Computed values

| Compound | Space group | Functional | Result | lab value |
|---|---|---|---|---|
| cubic Sc2O3 | - | r2SCAN+D3 | electronic permittivity 4.26 | electronic permittivity = 3.96 (square of refractive index) |
| K3SbS4 | Cmc21 | LDA | formation energy -0.93 eV/atom | - |
| NbCo3 | P63mc | PBE+D3 | volume 12.0 Å³/atom | - |
| Os2Si3 | Pbcn | rVV10 | lattice constant a 11.337 Å; lattice constant b 9.090 Å; lattice constant c 5.669 Å | a = 11.094, b = 8.927, c = 5.551 Å (diffraction, on the paper's own axes) |
| orthorhombic La-Ni compound LaNi | Cmcm | r²SCAN | cohesive energy 4.56 eV per atom | - |
| tetragonal molybdenum nitride (Mo2N) | I41/amd | r2SCAN0 | elastic constant C33 430 GPa; elastic constant C44 55.5 GPa; elastic constant C66 185 GPa | - |
| tetragonal TbPO4 | - | r²SCAN | elastic constant C33 381 GPa; elastic constant C44 75.0 GPa; elastic constant C66 16.6 GPa | - |
| Fe2SiO4 | Pnma | optB86b-vdW | volume 10.7 Å³/atom | volume = 10.98 Å³/atom (diffraction) |
| L21 Ni2HfGa | - | RPBE | net magnetic moment 0.00 μB/atom | - |
| rhombohedral AgBiP2Se6 | R-3 | r2SCAN+rVV10, corrected for spin-orbit coupling | formation energy -0.21 eV/atom | - |
| B2 ScIr | Pm-3m | HSE06+D3 | formation energy -1.27 eV/atom | formation enthalpy = -180 kJ/mol, or -0.93 eV per atom (give or take 0.031, by direct synthesis calorimetry) |
| Ce8Sb2S15 | I41cd | LDA | spin moment of Ce 0.87 μB | - |
| AlB2-type NbB2 | P6/mmm | GGA-PBE | formation energy -0.73 eV/atom | formation enthalpy = -247 kJ/mol, or -0.854 eV/atom (298 K, oxygen bomb calorimetry) |
| Ru | - | RPBE | elastic constant C33 611 GPa; elastic constant C44 178 GPa; elastic constant C66 185 GPa | C33 = 640.5 GPa (hexagonal, single crystal, 293 K, ultrasonic), C44 = 181 GPa, C66 = 187.5 GPa (hcp, 300 K) |
| tetragonal TiBe12 | - | r2SCANh | volume 8.5 Å³/atom | - |
| beta-CdP2 | - | HSE06 | formation energy -0.20 eV/atom | - |